PBEsol run on sulvanite Cu3NbS4 (P-43m) finished: V/N = 19.9 Å3/atom; vs experiment: volume 20.80 Å³/atom (294 K, diffraction)